Calculated properties

r2SCAN+rVV10 run on Ta4CoSi (space group #97), ε_[110] = +1.6%, uniaxial finished: atomic volume = 16 Å³/atom
GAM run on RbBaP (space group #194) finished: atomic volume = 35 Å³/atom
PET-OMAD-S (machine-learned potential) run on AgHg2GaSe2S2 (space group #42) finished: atomic volume = 25 Å³/atom
SevenNet-0 (machine-learned potential) run on Ba3Pb3Sr2Ta4O18 (space group P-6) finished: atomic volume = 17 Å³/atom
r²SCAN run on Ge7C (space group #38), (001) plane strained biaxially by -1.6% finished: atomic volume = 20 Å³/atom
r2SCAN+SOC run on Heusler NbRu2Al, ε_[001] = -1.6%, uniaxial finished: atomic volume = 14 Å³/atom; vs measured: unstrained NbRu2Al (Fm-3m): volume = 14.43 Å³/atom (diffraction)
r2SCAN+D4 run on BaSr3H4N4 (space group Imm2) finished: atomic volume = 16 Å³/atom
HSE06 run on SnSe2 (tin diselenide) (space group #122), ε_[110] = -1.5%, uniaxial finished: atomic volume = 33 Å³/atom; vs measured: unstrained SnSe2 (P-3m1): volume = 25.74 Å³/atom (diffraction)